{"compound": "Sc₂InAlO₆", "space_group": "#146", "system": "R3 chemical order, 100% hetero-pairs", "method": "LDA", "length of lattice vector a [Å]": 5.193, "lattice parameter c [Å]": 13.85, "density ρ [g cm⁻³]": 5.047, "avg. NN distance r_NN [Å]": 1.963}
{"compound": "orthorhombic SiSe₂", "space_group": "#72", "system": "-1.5% (001) biaxial strain", "method": "r2SCAN+D3(BJ)", "length of lattice vector a [Å]": 5.855, "unit-cell parameter b [Å]": 9.526, "lattice parameter c [Å]": 5.843, "density ρ [g cm⁻³]": 3.791, "avg. NN distance r_NN [Å]": 2.280, "shortest bond length from Si to its first coordination sphere [Å]": 2.280, "experimental value": "SiSe2 (Ibam): a = 5.998 Å (structure determination, on the paper's own axes); unstrained SiSe2 (Ibam): density = 3.65 g/cm³"}
{"compound": "Ta₂NbW₂C₅", "space_group": "#166", "system": "pressure: 10 GPa", "method": "PBEsol", "length of lattice vector a [Å]": 3.084, "lattice parameter c [Å]": 37.84, "density ρ [g cm⁻³]": 14.11, "avg. NN distance r_NN [Å]": 2.170}
{"compound": "cubic NaTaO₃", "space_group": "#221", "method": "PBE", "length of lattice vector a [Å]": 3.982, "density ρ [g cm⁻³]": 6.624, "avg. NN distance r_NN [Å]": 2.156, "shortest bond length from Na to its first coordination sphere [Å]": 2.816, "largest Na–ligand distance in the first coordination shell [Å]": 2.816, "experimental value": "a = 3.931 Å (diffraction); NaTaO3 (Pnma): density = 7.127 g/cm³ (single crystal)"}